Ge2LaMn2N (space group Cmmm, No. 65), biaxial ε∥ = -1%, (001) plane; HSE03; net magnetization 0.0 μ_B/atom
Ga2Se2Te (space group I4_1md, No. 109), biaxial ε∥ = +4.5%, (100) plane; r²SCAN (remark: without LO-TO splitting); top zone-centre optical mode 277 cm^-1
P2VW (space group P-3m1, No. 164); r2SCAN-L; theoretical band gap 0.0 eV
Zn4Sn3GeN8 (space group P1), at 10 GPa; HSE; cell length a 5.290 Å; b-axis length 5.648 Å; cell parameter along the c axis 6.541 Å; crystallographic density Dx 6.816 g/cc; average nearest-neighbor distance ⟨dNN⟩ 1.951 Å; d_min(Ge–first shell) 1.840 Å
CoGe (space group Pnma), -1% biaxial strain in the (010) plane; r²SCAN; electronic density of states near the Fermi level (within about 0.2 eV) 0.772 states/eV per atom; strain energy 1.584 meV atom⁻¹; ⟨σ∥⟩ (tension positive) -1.749 GPa
Ti4CdC2P (space group P-6m2), on the lattice of Ti4InC2P; GGA-PBEsol; phonon-limited basal-plane resistivity at room temperature 21.16 micro-ohm cm; ρc (phonon-limited, 300 K) 124.7 micro-ohm cm; electron-phonon coupling constant λ 0.422; electronic MFP λe (T = 300 K) 4.444 nm
Mg2HgZn2S5 (space group R3m); PET-OMat-S (machine-learned potential); E_f -0.9 eV/atom
BrCl2Sc (space group C2/m, No. 12); rVV10; E_f -2.2 eV/atom
AlIn5N3P3 (space group P3m1, No. 156), strained +3.6% in shear between [0001] and [1-100]; PET-OMat-S (machine-learned potential) (remark: without LO-TO splitting); top zone-centre optical mode 665 cm^-1
LaO8Si2Ta (space group I-4m2, No. 119); PET-OMAD-S (machine-learned potential); lowest ω_opt(Γ) (< 0 if imaginary) 116.9 cm^-1; orientation-averaged phonon thermal conductivity at room temperature 4.066 W/(m·K); lattice thermal conductivity perpendicular to the c axis at room temperature 3.435 W/(m·K); c-axis κ_lat at room temperature 5.327 W/(m·K); isotopically pure lattice thermal conductivity κ_pure at room temperature, averaged over x, y and z 4.072 W/(m·K)
ScInN2 (space group P4/nmm), +1.5% biaxial strain in the (001) plane; HSE; theoretical band gap 1.6 eV
ordered TiPTe0.5Se0.5 (space group Imm2, No. 44), cell parameters taken from Zr2P2TeSe; PET-OMat-S (machine-learned potential); lowest ω_opt(Γ) (< 0 if imaginary) 101.2 cm^-1
CdF6SrZn (space group P312, No. 149), biaxial ε∥ = -1%, (0001) plane; r²SCAN; mean atomic volume 15 Å³ per atom
Pt2Al (space group Fm-3m); GGA-PBEsol (remark: without LO-TO splitting); top zone-centre optical mode 363 cm^-1
calcium metagermanate perovskite (space group Pnma, No. 62), -0.5% uniaxial deformation along [001]; HISS; theoretical smallest direct gap 4.968 eV
Al4N3P (space group Pm); HSE; mean atomic volume 12 Å³ per atom
AgAlSn (space group F-43m, No. 216); PET-OMat-S (machine-learned potential); E_f 0.1 eV/atom
AgBiCd (space group C2/m, No. 12); r²SCAN; lowest ω_opt(Γ) (< 0 if imaginary) 29.50 cm^-1
AlGa3N2P2 (space group P3m1); GGA-PBEsol; E_f -0.3 eV/atom
CoFe7 (space group Fm-3m); HSE (remark: doubtful); E_f 0.0 eV/atom
Hf3Co4Zn (space group R-3m); HSE; electronic density of states near the Fermi level (within about 0.2 eV) 0.488 states/eV per atom; spin polarization ratio near the Fermi energy -9.12 %; maximum spin magnetic moment on a single atom 1.583 μB
Ba3O9SnZr2 (space group P-3m1, No. 164); rigid-ion Morse (force field); bulk elastic modulus 170 GPa
ZrFe3Co2 (space group Imm2); GGA-PBEsol; mean atomic volume 12 Å³ per atom
FH2RbSr (space group P4/mmm, No. 123); GGA-PBEsol; hole conductivity effective mass (directional harmonic mean) 0.760 m0; GH 16.59 GPa; Young's modulus (Voigt–Reuss–Hill average) 41.20 GPa; stiffness matrix element C11 48.81 GPa; stiffness matrix element C12 5.49 GPa
AgInMn2Te4 (space group I-42m, No. 121), (001)-plane biaxial strain: +1.5%, cell clamped out of plane; r²SCAN; theoretical smallest direct gap 1.542 eV
platinum, +1% uniaxial deformation along [001]; HISS; mean atomic volume 15 Å³ per atom [lab value: unstrained Pt (Fm-3m): volume = 15.08 Å³/atom (diffraction)]
Br5ClPb2Sr (space group Cm, No. 8); r2SCAN+rVV10; mean atomic volume 33 Å³ per atom
Ca2SSe2Sr (space group Immm, No. 71), biaxial ε∥ = -1.2%, (001) plane; DD-RSH-CAM+SOC; theoretical smallest direct gap 4.147 eV
diindium pentatelluride (space group C2/m, No. 12), +1.5% uniaxial deformation along [010]; DFT-LDA; mean atomic volume 32 Å³ per atom [lab value: unstrained In2Te5 (C2/c): volume = 35.19 Å³/atom (diffraction)]
As4Ba3In2 (space group C2/c, No. 15); GGA-PBEsol (remark: doubtful); average high-frequency dielectric constant 11.53; static refractive index n(0) averaged over directions 3.396
AuNb6Ru (space group Pm-3, No. 200); SevenNet-l3i5 (machine-learned potential); polycrystalline longitudinal sound velocity 5.025 km s⁻¹; polycrystalline transverse sound velocity 2.090 km s⁻¹; θD^el 269.9 K
C5N4 (space group R3c, No. 161); HSE06+D3; theoretical smallest direct gap 7.682 eV